Calculated properties

Q: What does WC give for Hf3SiO8 in P-43m?
A: The theoretical VBM–CBM gap is 4.26 eV.

Task: estimate the PET-MAD-S 1.6 (machine-learned potential) result for V4GaAlN2 in P-6m2 (remark: without LO-TO splitting).
Answer: highest Γ-point phonon frequency 570 cm-1

Q: What does PBEsol give for Mg4TeSe3 in Pm-3m?
A: The volume per atom is 21.7 A^3/atom.

Task: estimate the OFR2 result for AuSnAs in R3m.
Answer: volume per atom 28.9 A^3/atom

Task: estimate the HSE06 result for MgMnNi4Au2N2 in I4/mmm (remark: not the ground state; doubtful).
Answer: G_VRH 71.15 GPa, isotropic Young's modulus in the Voigt–Reuss–Hill (VRH) scheme 184.8 GPa, max. Γ phonon freq. (computed cell) 653.4 cm-1, mixing energy relative to MgNi2AuN and MnNi2AuN in the P4/mmm structure -38.16 meV atom⁻¹, Poisson's ratio from the Hill-averaged bulk and shear moduli 0.299 and vL (polycrystal) 4.951 km s⁻¹

Q: What does BEEF-vdW give for NiAs-type chromium monotelluride?
A: The volume per atom is 24.4 A^3/atom.
Experimentally, CrTe (P63/mmc) has a volume of 21.31 Å³/atom (diffraction).

Q: What does MACE-MPA-0 (machine-learned potential) give for BaNbP2O8 in C2/m (+2.25% [100] uniaxial strain, lateral dimensions fixed)?
A: The wavenumber of the lowest-lying optical phonon at the Brillouin zone centre (negative if imaginary) is 16.99 cm-1.

Task: estimate the LAK result for Y2NS in P6_3/mmc (lattice fixed to that of Sc2NS).
Answer: DOS within ~0.2 eV of EF 0.288 states/eV per atom

Task: estimate the r2SCAN result for LiVO2 in P6_3/mmc.
Answer: ρ_calc 4.623 g cm⁻³, mean nearest-neighbour distance 2.002 Å, unit-cell parameter a 2.721 Å, lattice parameter c 10.07 Å and ⟨d⟩ from the V site to its 6 NNs 1.990 Å
In the lab, LiVO2 (R-3m) shows a density of 4.4 g/cm³.

Task: estimate the HISS result for Rh3Sn in I4/mmm (-3% biaxial strain in the (100) plane).
Answer: theoretical VBM–CBM gap 0.00 eV

Task: estimate the HSE06 result for BaAuZnIn in R3m (remark: doubtful: it includes the strain energy of another functional's geometry).
Answer: formation enthalpy -0.45 eV atom⁻¹

Task: estimate the HSE06 result for BaCaCuGe in R3m.
Answer: DOS within ~0.2 eV of EF 0.622 states/eV per atom and ⟨vF⟩ 3.468 10⁵ m/s

Q: What does r2SCAN+SOC give for Be3Hg2ZnS6 in P3m1?
A: The hole effective mass (harmonic mean over directions) is 0.788 mₑ.

Q: What does HSEsol give for Al3BP4 in Amm2?
A: The theoretical smallest valence-to-conduction band gap at the same k-point is 1.749 eV.

Q: What does r2SCAN give for Sn2Si3C3 in Pm (-0.5% biaxial strain in the (100) plane)?
A: The longest center-to-vertex distance in the Sn coordination polyhedron is 3.323 Å and the lattice strain Δd/d0 of the (100) planes is 0.296 %.

Q: What does r2SCAN give for TeS in P1 (-3% biaxial strain in the (001) plane, other dimensions held) (remark: doubtful: it relaxed to a cell whose proportions differ from the given one's by over 8%)?
A: The energy relative to the unstrained structure is 4.128 meV atom⁻¹ and the average in-plane normal stress (+ tensile, − compressive) is -0.794 GPa.

Task: estimate the PET-OMat-S (machine-learned potential) result for Ta2V3Cu in R-3m (remark: without LO-TO splitting).
Answer: highest Γ-point phonon frequency 334 cm-1

Q: What does r2SCAN+rVV10 give for Ta4Mo3 in P6/mmm?
A: The DOS within ~0.2 eV of EF is 0.881 states/eV per atom.

Q: What does r2SCAN+rVV10 give for Ra2TeF2 in I4/mmm?
A: The theoretical VBM–CBM gap is 2.89 eV.

Q: What does PBEsol give for PbSi7 in Cm?
A: The wavenumber of the lowest-lying optical phonon at the Brillouin zone centre (negative if imaginary) is 41.49 cm-1.

Task: estimate the r2SCAN result for CaBeZnTe3 in P3m1.
Answer: theoretical smallest valence-to-conduction band gap at the same k-point 2.021 eV

Q: What does SevenNet-0 (machine-learned potential) give for In5AlP6 in R3?
A: The wavenumber of the lowest-lying optical phonon at the Brillouin zone centre (negative if imaginary) is 66.15 cm-1.

Q: What does GLLB-SC give for wurtzite cadmium selenide in P6_3mc (biaxially strained by -1% in the (11-20) plane)?
A: The theoretical smallest valence-to-conduction band gap at the same k-point is 1.456 eV.
When unstrained CdSe (P63mc) is measured, the band gap is 1.7 eV (bulk).

Q: What does PET-OMat-S (machine-learned potential) give for Ca2RhPt3 in R-3m?
A: The G_VRH is 63.17 GPa, the isotropic Young's modulus in the Voigt–Reuss–Hill (VRH) scheme is 163.0 GPa, the elastic constant C11 is 227.3 GPa, the elastic constant C12 is 90.88 GPa, the elastic constant C13 is 77.21 GPa and the elastic constant C33 is 221.2 GPa.

Task: estimate the PBEsol result for MgTiAu2Si2 in P-6m2 (on the lattice of MgScAu2Si2).
Answer: DOS within ~0.2 eV of EF 0.437 states/eV per atom, spin polarization near EF 23.36 % and largest single-site spin moment (m_max) 0.223 μ_B

Q: What does PET-MAD-S 1.6 (machine-learned potential) give for CsHF in C2/m?
A: The G_VRH is 5.62 GPa, the isotropic Young's modulus in the Voigt–Reuss–Hill (VRH) scheme is 14.92 GPa, the Poisson's ratio from the Hill-averaged bulk and shear moduli is 0.328, the vL (polycrystal) is 2.438 km s⁻¹, the polycrystalline shear wave velocity is 1.234 km s⁻¹ and the θD^el is 144.9 K.

Q: What does WC give for InSn in P-1?
A: The volume per atom is 26.8 A^3/atom.

Q: What does PBEsol give for Mg3PBrI2 in Pm?
A: The θD^el is 163.0 K.

Q: What does PET-OMAD-S (machine-learned potential) give for YCu2Pb in Fm-3m?
A: The formation enthalpy is -0.22 eV atom⁻¹.

Q: What does HSE06 give for InAg2Sb in R-3m (remark: doubtful: it relaxed to a cell whose proportions differ from the given one's by over 8%)?
A: The DOS within ~0.2 eV of EF is 0.293 states/eV per atom and the ⟨vF⟩ is 8.884 10⁵ m/s.

Q: What does r2SCAN give for AuIrS2 in R-3m?
A: The volume per atom is 19.3 A^3/atom.

Q: What does MACE-MPA-0 (machine-learned potential) give for zinc-blende HgSe in F-43m (-1% uniaxial strain along [111])?
A: The volume per atom is 31.0 A^3/atom.
Experiment gives unstrained HgSe (F-43m) a volume of 28.07 Å³/atom (diffraction).